Simulation summary

compound	symmetry	system	functional	remark	result	expt.
tetragonal SnHfGe2O8	I-4m2	-	PBE0@PBE	-	calculated smallest direct gap 4.527 eV	-
InS	F-43m	-	LDA	-	density of states within about 0.2 eV of the Fermi level 0.585 states/eV per atom; mean Fermi velocity 4.623 10⁵ m/s	-
cubic AlGd3C	Pm-3m	+1% biaxial strain in the (001) plane, other dimensions held	LDA	doubtful	density of states within about 0.2 eV of the Fermi level 0.522 states/eV per atom; spin polarisation near the Fermi level -19.69 %	-
MoWO6	-	two-dimensional structure, +2.4% uniaxial strain along a shortest lattice vector, other dimensions held	PBE	-	energy relative to the unstrained cell 5.110 meV/atom; uniaxial stress, positive in tension 4.143 N/m	-
tetragonal Ni2YB2Ge	I4/mmm	-	PET-OMat-S (machine-learned potential)	-	formation energy -0.1 eV per atom	-
tetragonal Pd3V	I4/mmm	-	SevenNet-l3i5 (machine-learned potential)	-	volume 15 Å³ per atom	-
trigonal GaAgSeTe	P3m1	-	PBEsol+D3	-	density of states within about 0.4 eV of the Fermi level 0.523 states/eV per atom	-
Ca4ZnO5	I4/mmm	+1.6% uniaxial strain along [001]	r²SCAN	-	electron effective mass 0.48 electron masses	-
orthorhombic Sn2HfGeO8	Cmm2	-3% uniaxial strain along [100]	LDA	-	electron effective mass 0.29 electron masses	-
tetragonal AuInAg6	P4/mmm	-	PBEsol	-	density of states within about 0.2 eV of the Fermi level 0.271 states/eV per atom	-
MnZn3	P-6m2	-	PBEsol	not the ground state	formation energy 0.1 eV per atom	-
orthorhombic CuMgH3F	Amm2	-	PET-MAD-S 1.6 (machine-learned potential)	-	formation energy -0.7 eV per atom	-
δ-Ni3Nb	-	-	LDA	-	volume 12 Å³ per atom	volume 12.32 Å³/atom (diffraction)
CdZn2SeTe2	Cm	-	Stillinger-Weber (force field)	-	volume 28 Å³ per atom	-
L12 Pt3Fe	Pm-3m	-	PET-OMat-S (machine-learned potential)	not the ground state	lowest optical phonon at the zone centre (negative if imaginary) 104.3 cm⁻¹	-
tetragonal Ga3As2Sb	I-4m2	-	AM05	-	formation energy -0.2 eV per atom	-
Mg2SnTiO6	P4/mmm	-	revTPSS	-	hole mass (harmonic mean over directions) 1.287 m_e	-
trigonal Sn2ZnPt	P-3m1	-	PET-OMAD-S (machine-learned potential)	-	volume 21 Å³ per atom	-
tetragonal ZrHfSi2O8	I-4m2	-1.5% biaxial strain in the (110) plane	PBEsol	-	hole mass (harmonic mean over directions) 2.181 m_e; energy relative to the unstrained cell 5.316 meV/atom; mean in-plane stress, positive in tension -5.153 GPa	-
Ti4PdPt3Sn4	P-43m	-	WC	-	electron effective mass 1.32 electron masses	-
monoclinic FeCuS2O8	C2/m	-	PBEsol	-	density 3.747 g/cm³; mean distance to the nearest neighbour 1.561 Å; lattice constant a 7.942 Å; lattice constant b 5.219 Å; lattice constant c 6.674 Å; β of the conventional cell 93.77 °	-
ScAl3O6	R3	-1.5% biaxial strain in the (0001) plane	rSCAN	-	electron effective mass 2.60 electron masses	-
rhombohedral Cu2Ni3Co2	R3m	-3% biaxial strain in the (0001) plane	PBE	-	magnetic moment 0.7 μB per atom	-
alpha-Sn	Fd-3m	-0.75% biaxial strain in the (001) plane	PBEsol	-	volume 35 Å³ per atom	unstrained Sn (Fd-3m): volume 34.19 Å³/atom (diffraction)